Simulation summary

ZrZnCSe [P3m1]; PBE; formation energy 0.01 eV per atom
lanthanum silver oxysulfide [P3m1]; PBE; formation energy -1.74 eV per atom
TiWO5 [Pmm2]; r2SCAN; formation energy -2.63 eV per atom
BiSbS₃, two-dimensional structure; TPSS (remark: doubtful: it includes the strain energy of another functional's geometry); formation energy -0.31 eV per atom
AlGa₃In₂P₆ [P3m1]; SevenNet-0+D3(BJ) (machine-learned potential); formation energy -0.33 eV per atom
Mo₃HfTe₈ [Pm]; rVV10; formation energy -0.25 eV per atom
tin carbide [P3m1]; PBE; formation energy 0.75 eV per atom
P2O3 [Fd-3m]; MACE-MPA-0+D3(BJ) (machine-learned potential); formation energy -1.68 eV per atom [measured: P4O6 (P21/m): formation enthalpy -1640.1 kJ/mol (298 K)]
NbTaAl₂Ba₄O₁₂ [I4/mmm]; PBEsol (remark: doubtful: it includes the strain energy of another functional's geometry); formation energy -3.03 eV per atom
Ga₇P₂As₅ [R3m]; LDA; formation energy -0.34 eV per atom
B2 ruthenium aluminide [Pm3̄m]; LDA; formation energy -0.65 eV per atom [measured: formation enthalpy -120 kJ/mol]
MoNb₂Si₆ [Immm]; PBE; formation energy -0.47 eV per atom
NbWS₂Te₂ [P6̄m2]; r²SCAN+D3(BJ); formation energy -0.68 eV per atom
cubic Mn₇SrO₁₂; PBE+U; formation energy -2.14 eV per atom
Mg2SiO4 [P63mc]; MACE-MPA-0 (machine-learned potential); formation energy -2.51 eV per atom [measured: Mg2SiO4 (Pnma): formation enthalpy -2177 kJ/mol (298 K, Kubaschewski's thermochemical tables)]
hexagonal zinc telluride [P6₃mc]; revPBE+D3(BJ); formation energy -0.44 eV per atom [measured: ZnTe (zincblende, F-43m): formation enthalpy -120.5 kJ/mol, or -0.6244 eV/atom (298 K)]
ilmenite-type magnesium metastannate; PBE; formation energy -2.06 eV per atom
ReVZr [Imma]; PBEsol; formation energy -0.37 eV per atom
K2SnCSiO7 [P21/m]; SevenNet-0 (machine-learned potential); formation energy -2.02 eV per atom
wurtzite BeO [P63mc]; PBE; formation energy -2.70 eV per atom [measured: formation enthalpy -611 kJ/mol, or -3.17 eV/atom (298 K)]
LiFeAs [P4/nmm]; AM05 (remark: doubtful: it includes the strain energy of another functional's geometry); formation energy -0.43 eV per atom
Y₂Ca₂CSb₂ [P6̄m2]; PBEsol; formation energy -0.47 eV per atom
BiCuCs₂I₆ [P4/mmm]; PET-MAD-S 1.6 (machine-learned potential); formation energy -1.04 eV per atom
TiZrSr₂O₆ [Pmm2]; PBEsol; formation energy -3.27 eV per atom